Within rVV10, rock-salt germanium selenide in No. 225 (remark: doubtful) is found to have a volume of 23.6 Å³/atom. In the lab, GeSe (Pnma) shows a volume of 22.57 Å³/atom (diffraction).